Calculated properties

Experimentally, BaCu (P63/mmc) has a work function of 2.5 eV. We ran SG4 on a (11-20) slab of rhombohedral BaCu (R-3m) (8.7 Å thick) and found that its work function is 2.39 eV. We ran HSE12s+SOC on tetragonal Ca<sub>3</sub>Ag<sub>2</sub> (P4/mbm) and found that its density of states within about 0.2 eV of the Fermi energy is 0.670 states/eV per atom.